Mn2AlC2 [No. 65], lattice fixed to that of Mn2AlB2 by DFT (LDA) => magnetization M 0.5 μ_B/atom
cubic perovskite potassium nickel trifluoride [No. 221] by DFT-PBE => average electron effective mass 2.26 m_0
In4GaP5 [No. 44], under uniaxial strain of -3.6% in the [001] direction by DFT-PBEsol => computed E_g^dir 0.663 eV [measured: unstrained Ga0.2In0.8P (alloy, F-43m): band gap = 1.54 eV (single crystal, 300 K, direct, absorption)]
aluminum antimonide, (110)-plane biaxial strain: -1.5% by DFT-PBE => average volume per atom 30 Å^3/atom [measured: unstrained AlSb (F-43m): volume = 28.86 Å³/atom (diffraction)]